HSE06 run on Ac4Cu4O4SeS3 (space group I4mm) finished: volume = 18.6 Å³ per atom
r²SCAN run on LaAg2Zn2 (space group No. 139) finished: volume = 20.8 Å³ per atom
r²SCAN run on Ag3Au3In2 (space group No. 5) finished: volume = 18.4 Å³ per atom
PBEsol run on Sc3Ru2Au (space group No. 123) finished: volume = 16.8 Å³ per atom
PBEsol run on Y2FeAl5Ga (space group No. 107) finished: volume = 17.7 Å³ per atom
WC run on V6CrFe (space group No. 123) finished: volume = 12.2 Å³ per atom
PBEsol run on Rh2ZnIn2 (space group P4/mbm) finished: volume = 16.9 Å³ per atom
PBEsol run on AlTiSiN (space group P63mc) finished: volume = 11.9 Å³ per atom
r²SCAN run on MoW5Ir4Ni2 (space group No. 8) finished: volume = 14.4 Å³ per atom
PBEsol run on AlGaPAs (space group I-4m2) finished: volume = 17.4 Å³ per atom
r²SCAN run on CaNb2O6 (space group No. 12) (remark: doubtful: the cells may differ in a second way, such as a distortion that only some of them made, so their differences needn't come from the stated change) finished: volume = 13.8 Å³ per atom [experimental value: CaNb2O6 (Pbcn): volume = 12.41 Å³/atom (diffraction)]
r²SCAN run on Rh5CuAl4 (space group P4/mmm) finished: volume = 13.1 Å³ per atom